First-principles data

r²SCAN gives Ti$_{4}$Cu$_{2}$O (No. 227) a volume of 13.2 Å³ per atom. Experiment gives it a volume of 13.35 Å³/atom (diffraction).